Calculations on AlNbO4 in #13 (temperature: 300, grain: 20) with Boltzmann equation in the hybrid HSE06 yield a mean lattice thermal conductivity at 300 K by the Boltzmann equation in HSE06 of 10.23 W/(m K), a lattice thermal conductivity in its worst direction at 300 K by the Boltzmann equation in HSE06 of 6.82 W/(m K), a ratio of the best direction's lattice thermal conductivity to the worst's at 300 K by the Boltzmann equation in HSE06 of 1.91, a mean width of the phonons, as a share of their frequency, at 300 K by the Boltzmann equation in HSE06 of 1.59 %, a share of the lattice thermal conductivity that is tunnelling between modes at 300 K by the Boltzmann equation in HSE06 of 5.39 % and a mean lattice thermal conductivity in HSE06 at 300 K in grains of 20 nm of 4.93 W/(m K). Measurements on AlNbO4 (C2/m) find a thermal conductivity of 2 W/(m K) (polycrystal, 90.6% dense, 298 K, laser flash with DSC heat capacity).